crystal & symmetry & theory & result & expt. \\
\hline
CaTi2O4-type MgCr$_{2}$O$_{4}$ & - & revTPSS & atomic volume 9.3 Å³/atom & MgCr2O4 (Fd-3m): volume 10.33 Å³/atom (diffraction) \\
CeCo₃B₂ & P6/mmm, #191 & PBE+D3 & longitudinal elastic wave velocity 6.69 km/s; shear wave velocity 3.76 km/s; Debye temperature θ$_{D}$ 563 K & Debye temperature 278 K (calorimetric, specific heat) \\
Sn$_{2}$P$_{2}$Se$_{6}$ & P2$_{1}$/c, No. 14 & BEEF-vdW & atomic volume 28.0 Å³/atom & volume 25.25 Å³/atom (diffraction) \\
antiperovskite MgNi$_{3}$C & - & rev-vdW-DF2 & net spin moment 0.00 μ_B/atom & - \\